1. CoO in R3m: r²SCAN+U volume 11 Å³/atom; vs expt.: CoO (Fm-3m): volume = 9.68 Å³/atom (diffraction)
2. Eu2PI in R-3m: DFT (PBE) net magnetic moment 3.5 μB/atom
3. TiNbZn in P63/mmc: r2SCAN meta-GGA volume 16 Å³/atom
4. Cl$_{5}$PbY in Cc: r²SCAN+rVV10 computed least direct gap 4.29 eV
5. Bi$_{2}$ClF$_{6}$Rb in P$\bar{3}$m1: HSE06 hybrid DFT volume 17 Å³/atom
6. Cs$_{2}$F$_{6}$FeLi in Fm$\bar{3}$m: r²SCAN+U computed least direct gap 3.89 eV
7. Bi$_{2}$LiYZn in P3m1: r2SCAN meta-GGA formation energy -0.6 eV/atom
8. Mo2Fe3As in P63/mmc: r2SCAN meta-GGA density 9.13 g/cm³, energy above competing phases 100 meV/atom, cohesive energy 4.71 eV/atom, states at Fermi level 0.55 per eV per atom